First-principles data

Formula & Space group & Case & Method & Remark & Result & measured \\
\hline
Hg$_{3}$Zn$_{3}$S$_{5}$Se & P3m1 & - & Stillinger-Weber (force field) & - & bulk modulus 81 GPa & - \\
C49 HfSi2 & Cmcm & - & LDA & - & volume 16 Å³ per atom & volume 16.23 Å³/atom (diffraction) \\
CaAg$_{2}$In & Fm$\bar{3}$m & - & HSE06 & - & N(E) within ~0.2 eV of E$_{F}$ 0.371 states/eV per atom & - \\
WC-type ZrTe & - & - & mBEEF & - & N(E) within ~0.2 eV of E$_{F}$ 0.145 states/eV per atom & - \\
Mn$_{3}$Fe$_{2}$ & P4/mmm & - & PBEsol & - & S-wave velocity of the polycrystalline material 3.399 km/s; Debye characteristic temperature from elastic data 514.7 K & - \\
Zn$_{3}$Se$_{2}$Te & Pmm2 & - & Stillinger-Weber (force field) & without LO-TO splitting & top zone-centre optical mode 326 cm-1 & - \\
Ag$_{2}$ScInS$_{4}$ & I$\bar{4}$ & +1.2% [001]/[100] shear strain & r2SCAN & - & mean distance to the closest neighbouring atom 2.482 Å; minimum first-shell distance around In 2.472 Å; longest In bond length in the first coordination shell 2.474 Å & - \\
ordered ZnSe$_{0.6}$Te$_{0.4}$ & R3m & - & r2SCAN & - & min. optical phonon freq. at Γ (imag. as negative) 32.91 cm-1; lattice thermal conductivity (κ$_{xx}$ + κ$_{yy}$ + κ$_{zz}$)/3 at 300 K 10.01 W/(m·K); in-plane (⊥ c) lattice thermal conductivity at 300 K 10.96 W/(m·K); isotopically pure lattice thermal conductivity κ$_{pure}$ at 300 K, averaged over x, y and z 10.47 W/(m·K) & - \\
NaAuC$_{2}$ & P$\bar{6}$m2 & - & MS2 & - & volume 22 Å³ per atom & - \\
MoPt$_{2}$ & Immm & biaxial ε$_{∥}$ = -1.6%, (100) plane & PBEsol & - & min. optical phonon freq. at Γ (imag. as negative) 116.9 cm-1 & - \\
gamma-TaNO & - & biaxial ε$_{∥}$ = -1.2%, (100) plane & DD-r²SCANH & - & calculated electronic band gap 3.8 eV & unstrained TaNO (C2/m): band gap 2.03 eV (powder, optical) \\
Al$_{3}$NbO$_{7}$ & Cmcm & - & HSE06 & - & calculated E$_{g}$ (direct) 2.656 eV; modulus of rigidity (Hill average) 58.79 GPa; VRH-averaged elastic modulus E 148.9 GPa; VRH Poisson's ratio 0.267; polycrystalline longitudinal sound velocity 7.291 km/s; S-wave velocity of the polycrystalline material 4.112 km/s & - \\
YZr2Al & P4/mmm & - & SevenNet-l3i5 (machine-learned potential) & - & formation energy per atom -0.2 eV per atom & - \\
SrPbHf$_{2}$O$_{6}$ & Imm2 & - & r²SCAN+rVV10 & - & volume 14 Å³ per atom & - \\
LaAl2SiSn & P3m1 & - & PET-OMAD-S (machine-learned potential) & - & formation energy per atom -0.3 eV per atom & - \\
Ba$_{4}$Zn$_{3}$HgAs$_{4}$ & P1 & same cell size and shape as Ca$_{4}$Zn$_{3}$HgAs$_{4}$ & PBEsol & - & min. optical phonon freq. at Γ (imag. as negative) 38.15 cm-1 & - \\
ordered Ga$_{0.5}$Al$_{0.5}$P & P$\bar{4}$m2 & - & PBEsol & without LO-TO splitting & top zone-centre optical mode 434 cm-1 & - \\
Mg$_{3}$N$_{2}$ & P6$_{3}$/mmc & - & HSE06 & - & calculated electronic band gap 2.5 eV & Mg3N2 (anti-bixbyite, Ia-3): band gap 2.8 eV \\
fluorite-type LaH$_{2}$ & Fm$\bar{3}$m & - & r2SCAN & - & resistivity ρ at 300 K 21 μΩ·cm & resistivity 30 μΩ cm (295 K) \\
ScMo5 & C2/m & -1.5% biaxial strain in the (001) plane & HSEsol & - & N(E) within ~0.2 eV of E$_{F}$ 0.534 states/eV per atom; E$_{strain}$ 9.813 meV atom⁻¹; average in-plane normal stress (+ tensile, − compressive) -6.917 GPa & - \\
CoZnSi & P2$_{1}$/m & - & MACE-MPA-0 (machine-learned potential) & - & min. optical phonon freq. at Γ (imag. as negative) 97.86 cm-1 & - \\
Sn$_{4}$S$_{6}$TeSe & P3m1 & - & optPBE-vdW & - & CBM effective mass 0.44 m_e & - \\
La$_{2}$CuZnSi$_{2}$ & Amm2 & - & HSEsol & - & volume 22 Å³ per atom & - \\
ZrGaAl & Pmma & - & r²SCAN+SOC & - & N(E) within ~0.2 eV of E$_{F}$ 0.308 states/eV per atom & - \\